- BeO in F-43m: WC volume 7.0 Å³ per atom [lab value: BeO (P63mc): volume = 6.90 Å³/atom (diffraction)]